First-principles data

According to r²SCAN, Ta4Pd3Au in Pm has a V/N of 16.8 Å^3/atom.

According to r²SCAN+D3(BJ), C7H6N4S3 in P-1 (remark: doubtful: the cell isn't fully relaxed) has a V/N of 11.8 Å^3/atom. Experiment gives C7H6N4S3 (P-1) a volume of 12.04 Å³/atom (100 K, diffraction).

At the GGA-PBEsol level, V3Al2C2N3 in R3m (-1% biaxial strain parallel to (10-10)) shows a V/N of 8.5 Å^3/atom.

At the MS0 level, YScOS2 in P4/nmm shows a V/N of 18.9 Å^3/atom.

At the revTPSS level, Y2SeO6 in I-42m shows a V/N of 13.6 Å^3/atom.

At the r²SCAN level, V8Nb in I4/mmm shows a V/N of 13.9 Å^3/atom.

At the vdW-DF-cx level, PdSBr in C2/m (-1.5% biaxial strain parallel to (001)) shows a V/N of 21.4 Å^3/atom.

According to GGA-PBEsol, Sn5STe4 in R3m (+2% biaxial strain parallel to (11-20)) has a V/N of 30.2 Å^3/atom.

According to SOGGA, Cd2Zn3Se3Te2 in R3m (at 1 GPa) has a V/N of 26.1 Å^3/atom.

According to r²SCAN, K2Sb2SSe3 in P1 (P = 8 GPa) has a V/N of 24.0 Å^3/atom.

At the HSE level, antiperovskite Sr3SnO in Pm-3m shows a V/N of 27.4 Å^3/atom.

According to DFT-LDA, CrCl2 in Cmc21 (remark: not the ground state) has a V/N of 20.5 Å^3/atom. Measurements on CrCl2 (Pnnm) find a volume of 22.88 Å³/atom (diffraction).

According to PET-OMat-S (machine-learned potential), FeCo7 in Pmmm has a V/N of 11.0 Å^3/atom.

According to BEEF-vdW, CuAlOTe in P4/nmm has a V/N of 16.2 Å^3/atom.

At the r²SCAN+D3(BJ) level, Ti10B5CSi4 in Pm (+0.5% uniaxial strain along [100]) shows a V/N of 13.1 Å^3/atom.

At the MACE-MPA-0 (machine-learned potential) level, Pd8Al in I4/mmm shows a V/N of 15.2 Å^3/atom.

At the GGA-PBEsol level, LaCuPb in P63mc (-1.5% biaxial strain in the (10-10) plane) shows a V/N of 24.0 Å^3/atom.

At the PET-OMAD-S (machine-learned potential) level, Y3ScGa2Se6 in Cm (+0.8% biaxial strain parallel to (100)) shows a V/N of 23.4 Å^3/atom.

At the PET-MAD-S 1.6 (machine-learned potential) level, Hf3Pd2In3 in P-62m shows a V/N of 19.9 Å^3/atom.

At the PET-MAD-S 1.6 (machine-learned potential) level, SrAs2Se3S in P1 (P1 site ordering, fraction of unlike pairs = 41%) shows a V/N of 29.2 Å^3/atom.

According to r²SCAN, Ta2MoCo8Ni in P3m1 has a V/N of 12.3 Å^3/atom.

According to SevenNet-0 (machine-learned potential), Pd8Sn2Bi in C2/m has a V/N of 17.4 Å^3/atom.

At the r²SCAN level, Co5Al6 in Immm shows a V/N of 12.1 Å^3/atom.

According to GGA-PBEsol, BaCaTi2O6 in Cm (remark: doubtful: it relaxed to a cell whose proportions differ from the given one's by over 8%) has a V/N of 12.1 Å^3/atom.

According to GGA-PBEsol, YbNi2O4 in C2/m has a V/N of 11.1 Å^3/atom.

At the EAM (force field) level, TaCoAg in Cmcm (uniaxially strained by +0.8% along [010]) shows a V/N of 15.5 Å^3/atom.

According to GGA-PBEsol, Ta2Ru4CoNi in P4/mmm has a V/N of 13.5 Å^3/atom.

According to HSE06+D3(BJ), C8H12 in C2/c (P = 6 GPa) has a V/N of 6.3 Å^3/atom. In experiments on C8H12 (C2/c) at ambient pressure, the volume is 7.89 Å³/atom (133 K, diffraction).

At the r²SCAN level, WPt2Cd in P4/mmm shows a V/N of 16.2 Å^3/atom.

According to r²SCAN+rVV10, V2MoSe2Te4 in P3m1 has a V/N of 24.9 Å^3/atom.

At the EAM (force field) level, TiMoNi2Al4 in Pmm2 (remark: doubtful: it relaxed to a cell whose proportions differ from the given one's by over 8%) shows a V/N of 15.9 Å^3/atom.

At the PET-MAD-S 1.6 (machine-learned potential) level, WAlO4 in Cm shows a V/N of 10.1 Å^3/atom. Experimentally, WAlO4 (C2/m) has a volume of 9.78 Å³/atom (diffraction).